Au7Cu (space group I4/mmm); SevenNet-l3i5 (machine-learned potential); incompressibility 137 GPa
Zr2SiGe3 (space group C2); PET-OMAD-S (machine-learned potential); atomic volume 17.3 Å³ per atom
Hg5S2SeTe2 (space group C2/m); DFT (r2SCAN) (remark: doubtful); formation energy per atom -0.06 eV/atom
Al2Cu3GaSe6 (space group C2); HSE06+D3; calculated smallest valence-to-conduction band gap at the same k-point 1.622 eV
CdHgMg4Te6 (space group P1); B3LYP; atomic volume 35.6 Å³ per atom
SnSiGeO6 (space group P1), +2.4% biaxial strain in the (010) plane; DFT (r2SCAN) (remark: doubtful); harmonic mean of the directional hole effective masses 4.721 m_e
α-Bi2O3 (space group P21/c); DFT (r2SCAN); atomic volume 16.6 Å³ per atom; vs experiment: volume = 16.51 Å³/atom (diffraction)
Ga3O14Si2TaZn3 (space group P321), constrained to the Zn3Al3Si2TaO14 lattice; DFT (r2SCAN); calculated band gap 3.65 eV
RbTlSc2S4 (space group P-6m2); DFT (r2SCAN); C33 106.0 GPa; C44 28.74 GPa; isotropic Poisson ratio (VRH) 0.254; polycrystalline P-wave velocity 4.662 km s⁻¹; transverse sound velocity v_t of the polycrystalline aggregate 2.676 km s⁻¹; elastic-constant Debye temperature T_D 307.7 K
Ta2CrRu (space group Fm-3m); DFT (r2SCAN); length of lattice vector a 6.240 angstrom; crystal density 14.07 g cm⁻³; mean nearest-neighbour (NN) spacing 2.702 angstrom
AgPtAu6 (space group I4/mmm), +2.25% biaxial strain in the (110) plane; DFT (r2SCAN); calculated band gap 0.00 eV
AgCMnSc2 (space group P4/mmm); DFT-LDA (remark: not the ground state; doubtful); minimum optical phonon frequency ω_min at the Γ point (imaginary modes negative) 104.0 cm^-1
Al4GaInP2Sb4 (space group Cm); mTASK; median optical transition energy E_med 5.090 eV
Cs4In4As3P (space group P1); DFT (PBEsol); atomic volume 33.9 Å³ per atom
AsAuZn (space group P63mc); PET-OMat-S (machine-learned potential); incompressibility 66 GPa
beta-GaS, +6.75% [11-20]/[1-100] shear strain; rev-vdW-DF2; calculated smallest valence-to-conduction band gap at the same k-point 1.399 eV; vs experiment: unstrained GaS (P63/mmc): smallest direct gap = 3.05 eV